Crystal  Symmetry  Case  Functional  Remark  Result  measured
A15 AuV<sub>3</sub>  -  -  r2SCAN+rVV10  -  calculated band gap 0.00 eV  band gap 0 eV (A15, a metal, no gap)
rhombohedral CrV<sub>2</sub>TiC<sub>4</sub>  R3m  on the lattice of ZrV2CrC4  DFT (LDA)  -  density of states within about 0.2 eV of the Fermi level 0.618 states/eV per atom; spin polarisation near the Fermi level 15.19 %; largest spin moment on one atom 0.987 μB  -
Sn2Pb3STe4  C2/m  -  DFT (r2SCAN)  doubtful  electron effective mass 0.16 m_e  -
tetragonal CoCu<sub>2</sub>Sr<sub>2</sub>O<sub>2</sub>Se<sub>2</sub>  I4/mmm  -  SevenNet-l3i5 (machine-learned potential)  -  volume 17.1 Å³/atom  volume 16.72 Å³/atom (298 K, diffraction)
Ni2Cu3  Immm  -1% biaxial strain in the (100) plane  DFT-PBEsol  -  volume 10.7 Å³/atom  -
cubic antimony (Sb)  Im-3m  -  DFT (r2SCAN)  -  density of states within about 0.2 eV of the Fermi level 0.594 states/eV per atom; mean Fermi velocity 14.78 10⁵ m/s  -
Ba4Zn6TlSiSn8  I-42m  -  HSE03  doubtful  density of states within about 0.4 eV of the Fermi level 0.238 states/eV per atom  -
rhombohedral ZnHg<sub>2</sub>BeTe<sub>4</sub>  R3m  -  DFT (r2SCAN)  -  calculated band gap 0.39 eV  -
cubic AlCoRuZr  F-43m  on the lattice of ZrRuCoGa  hybrid DFT (HSE06)  -  magnetic moment 0.00 μB/atom  -
orthorhombic HoSCl  Pmmn  -  HSE06+D3(BJ)  -  magnetic moment 1.33 μB/atom  -
rhombohedral GeBr<sub>3</sub>  R-3  on the lattice of GeI3  DD-RSH-CAM  -  calculated band gap 5.95 eV  -
tetragonal Pt<sub>7</sub>Mn  I4/mmm  +1.5% uniaxial strain along [110], other dimensions held  PET-OMat-S (machine-learned potential)  -  energy relative to the unstrained cell 3.289 meV/atom; uniaxial stress, positive in tension 4.451 GPa  -
2H-niobium disulfide  -  +1.5% uniaxial strain along [1-100], other dimensions held  MS1  -  density of states within about 0.2 eV of the Fermi level 0.910 states/eV per atom  -
CdZnS2  Amm2  -  SevenNet-0 (machine-learned potential)  -  volume 20.3 Å³/atom  -
anticotunnite magnesium germanide  -  -  DFT (r2SCAN)  -  volume 19.8 Å³/atom  -
Ti5In3  Cmmm  -  PET-MAD-S 1.6 (machine-learned potential)  -  bulk modulus 94 GPa  -
ZrTi3Ge2  Fmm2  +0.8% uniaxial strain along [100]  DFT (r2SCAN)  -  lattice constant a 5.207 Å; lattice constant b 9.040 Å; lattice constant c 8.795 Å; density 6.099 g/cm³; mean distance to the nearest neighbour 2.669 Å; shortest distance from Ge to its first shell of neighbours 2.603 Å  -
tetragonal Ru<sub>4</sub>CuNi<sub>2</sub>Pt  P4mm  -  hybrid DFT (HSE06)  -  formation energy 0.30 eV/atom  -
orthorhombic TiZr<sub>3</sub>O<sub>8</sub>  Cmmm  -  DFT (r2SCAN)  -  volume 12.3 Å³/atom  -
monoclinic Al<sub>3</sub>InN<sub>2</sub>As<sub>2</sub>  Cm  -  MACE-MPA-0 (machine-learned potential)  doubtful: it relaxed to a cell whose proportions differ from the given one's by over 8%  bulk modulus 99 GPa  -
Pb2SnTi3O9  P4/mmm  at 6 GPa  DFT-PBEsol  -  volume 11.7 Å³/atom  -
orthorhombic MnZn<sub>2</sub>PN<sub>4</sub>  Amm2  -  HISS  -  volume 10.6 Å³/atom  -
LaRuGe2  P21/m  -  PBEsol+SOC  -  density of states within about 0.2 eV of the Fermi level 0.408 states/eV per atom  -
orthorhombic LuLaSi<sub>2</sub>  Amm2  -  PET-OMat-S (machine-learned potential)  without LO-TO splitting  highest zone-center phonon 317 cm-1  -